{"compound": "ErCo2Si2", "space_group": "I4/mmm", "method": "DFT (r2SCAN)", "remark": "doubtful: it includes the strain energy of another functional's geometry", "formation energy [eV/atom]": -0.74}
{"compound": "CsVSe2", "space_group": "C2/c", "system": "(001) surface, 5.3 Å film", "method": "DFT-LDA", "ionization potential [eV]": 4.08}
{"compound": "Cu6 Ni1 Zn1", "space_group": "No. 123", "system": "neutral interstitial C atom (C_i), periodic cell with 32 atoms", "method": "vdW-DF3-opt1", "density of states within about 0.4 eV of the Fermi level [states/eV per atom]": 0.341}
{"compound": "Ag1 Au4 Mn1", "space_group": "No. 123", "method": "WC", "remark": "not the ground state", "density of states within about 0.2 eV of the Fermi level [states/eV per atom]": 0.386, "spin polarisation near the Fermi level [%]": -21.14, "largest spin moment on one atom [μB]": 3.980}
{"compound": "Cd4 Se3 Te1", "space_group": "No. 160", "method": "DFT (r2SCAN)", "volume [Å³/atom]": 30.4}
{"compound": "K1 N3", "space_group": "No. 166", "method": "PET-OMat-S (machine-learned potential)", "remark": "without LO-TO splitting", "highest zone-center phonon [cm-1]": 2164, "experiment": "K1 N3 (I4/mcm): highest zone-centre phonon = 2030 cm⁻¹ (powder, IR spectroscopy)"}
{"compound": "Cl4 W1", "space_group": "No. 12", "system": "Cl-site Br (BrCl) (site 1 of 3), 1 out of 24", "method": "DFT (r2SCAN)", "remark": "doubtful: it includes the strain energy of another functional's geometry", "substitution energy [eV]": 0.43}
{"compound": "Fe8 Sc1 Ti3", "space_group": "No. 160", "system": "Fe-site Mo (MoFe) (site 1 of 4), 1 out of 24", "method": "DFT (r2SCAN)", "remark": "doubtful", "lattice constant a [Å]": 4.879, "lattice constant c [Å]": 24.02, "mean distance from the doped site to its 6 nearest neighbours [Å]": 2.504, "change in volume per atom [%]": 1.042}
{"compound": "hexagonal Sb2Te", "space_group": "P-3m1", "system": "I substituting for Te (6-fold site), 1 in 12", "method": "r2SCAN+rVV10", "remark": "doubtful: it includes the strain energy of another functional's geometry", "substitution energy [eV]": 0.17}
{"compound": "anti-ThCr2Si2-type Gd2BiO2", "method": "hybrid DFT (HSE06)", "magnetic moment [μB/atom]": 2.80}
{"compound": "In4 S1 Se3", "space_group": "No. 186", "system": "Se-site Bi (BiSe) (site 3 of 3), 1 out of 18", "method": "DFT-LDA", "remark": "doubtful: it includes the strain energy of another functional's geometry", "substitution energy [eV]": 2.04}
{"compound": "C1 N1 Si1 Ti4", "space_group": "No. 36", "method": "PBEsol+DMFT", "largest lasting moment of a d shell in the paramagnet [μB]": 0.125, "largest instantaneous moment of a d shell [μB]": 1.565, "mass enhancement of the quasiparticles": 1.167}
{"compound": "Al5 Ga1(11-20) slab", "space_group": "No. 187", "system": "5.7-Å-thick slab", "method": "MS0", "density of states within about 0.2 eV of the Fermi level [states/eV per atom]": 0.342}
{"compound": "ZnTe", "space_group": "F-43m", "system": "Ge substituting for Te, 1 in 16", "method": "r2SCAN+D3(BJ)-ATM", "remark": "doubtful: the moment doesn't fit the electron count, so bands are partly filled on this k-mesh", "computed widest gap near the Fermi level [eV]": 1.563, "computed gap between filled and empty levels [eV]": 0.000, "experiment": "undoped ZnTe (cubic, F-43m): band gap = 2.26 eV (300 K)"}
{"compound": "Hf3 N6 Ta1 Zr2", "space_group": "No. 156", "system": "neutral Hf antisite on the Zr site (HfZr) (site 2 of 2), 48-atom supercell, referenced to the pure elements", "method": "r2SCAN+rVV10", "formation energy [eV]": 0.04}
{"compound": "wurtzite-derived Zn2SbN3", "space_group": "Cmc21", "method": "DFT (PBEsol)", "density [g/cm³]": 6.327, "mean distance to the nearest neighbour [Å]": 2.001, "lattice constant a [Å]": 9.969, "lattice constant b [Å]": 5.742, "lattice constant c [Å]": 5.402, "mean distance from Sb to its 4 nearest neighbours [Å]": 2.017}